Computed values

TiNb4 (I4/m), at 6 GPa / LDA / density of states N(E) averaged over approximately EF ± 0.2 eV: 1.569 states/eV per atom
monoclinic Hg3ZrSe2Br6 (P21/c, #14) / PBEsol / average volume per atom: 29.8 Å³/atom; vs expt.: volume 29.88 Å³/atom (diffraction)
tetragonal Hf3VCo4 (P4/mmm, #123), -2% (001) biaxial strain / r2SCAN / total magnetic moment per atom: 0.63 Bohr magnetons per atom
hexagonal Cr3GaC2 (P63/mmc, #194) / PET-OMat-S (machine-learned potential) / Hill shear modulus: 115.8 GPa / isotropic Young's modulus in the Voigt–Reuss–Hill (VRH) scheme: 286.1 GPa / elastic constant C11: 316.5 GPa / elastic constant C12: 94.59 GPa / elastic constant C13: 117.8 GPa / elastic constant C33: 326.8 GPa
hexagonal Ru9Co (P-6m2, #187) / PBEsol / density of states N(E) averaged over approximately EF ± 0.2 eV: 0.857 states/eV per atom / spin polarisation near the Fermi level: -5.13 % / largest single-site spin moment (m_max): 1.348 μB
orthorhombic CuNiO2 (Pmmm, #47) / HSE06 / density of states N(E) averaged over approximately EF ± 0.4 eV: 0.200 states/eV per atom
tetragonal C4H12F2CuN20 (P4nc, #104) / HISS / largest single-site spin moment (m_max): 0.795 μB
orthorhombic ordered Hg0.75Cd0.25S0.5Se0.5 (Cmm2, #35) / r2SCAN / density: 7.015 g/cc / ⟨dNN⟩: 2.592 Å / a: 8.547 Å / cell length b: 8.557 Å / unit-cell parameter c: 6.061 Å / mean bond length between the Cd site and its 4 nearest neighbours: 2.606 Å
tetragonal LuPtC2 (P4/nmm, #129) / r²SCAN+rVV10 / density of states N(E) averaged over approximately EF ± 0.2 eV: 0.239 states/eV per atom
orthorhombic C2N2S3 (Pnma, #62), 6 GPa / HSE12s / calculated lowest direct band-gap energy E_dir: 3.553 eV / reciprocal of the direction-averaged inverse hole effective mass: 1.669 m_e
GaB2As3 (P63mc), +1% biaxial strain in the (0001) plane / PET-OMat-S (machine-learned potential) / average volume per atom: 17.1 Å³/atom
tetragonal Cd2SiTe4 (I-42m, #121) / r2SCAN / incompressibility: 26 GPa